First-principles data

We ran r2SCAN+D3(BJ)-ATM on rhombohedral CaPTe3 in R-3 and found that its calculated smallest direct gap is 1.689 eV. We ran PET-MAD-S 1.6 (machine-learned potential) on Li3WCl6 in Fm-3m and found that its volume is 23 Å³/atom. When rhombohedral Sc2GaAlO6 in R3 is calculated with MACE-MPA-0 (machine-learned potential), the elastic constant C44 is 83.16 GPa, the Poisson's ratio (Hill average) is 0.286, the longitudinal speed of sound in a polycrystal is 8.075 km/s, the transverse speed of sound in a polycrystal is 4.423 km/s and the elastic Debye temperature is 670.4 K. We ran MACE-MPA-0 (machine-learned potential) on tetragonal MnAuAl4 in I422 (+1.5% uniaxial strain along [001], other dimensions held) and found that its energy relative to the unstrained cell is 1.966 meV/atom and its uniaxial stress, positive in tension is 2.533 GPa. When monoclinic Ta2Ru2RhCo3 in C2/m is calculated with LDA (VWN), the calculated band gap is 0.0 eV. We ran GGA-PBEsol on orthorhombic TaVWN3 in Amm2 (at 6 GPa) and found that its calculated band gap is 0.0 eV. We ran PBE+U on rhombohedral GdLaNi7 in R-3m and found that its volume is 15 Å³/atom. We ran MACE-MPA-0 (machine-learned potential) on tetragonal NbP in I4_1md (-2% biaxial strain in the (001) plane) and found that its energy relative to the unstrained cell is 16.59 meV/atom and its mean in-plane stress, positive in tension is -8.832 GPa. When tetragonal NiAl2 in I4/mmm (+6.75% shear strain between [001] and [100]) is calculated with PW91, the calculated band gap is 0.0 eV. We ran EAM (force field) on trigonal Al2Cu in P-3m1 (+2% biaxial strain in the (0001) plane, other dimensions held) (remark: without LO-TO splitting) and found that its highest zone-center phonon is 322 cm-1. We ran GW (G0W0 from PBE) on trigonal MgZn3O4 in P3m1 (+2% biaxial strain in the (0001) plane) and found that its calculated smallest direct gap is 2.627 eV. When MgZn3O4 (alloy, P63mc) is measured, the band gap is 3.83 eV (film, optical absorption). When rhombohedral K2Si3C in R32 (on the lattice of Ba2Si3C) is calculated with WC, the density of states within about 0.4 eV of the Fermi level is 0.567 states/eV per atom.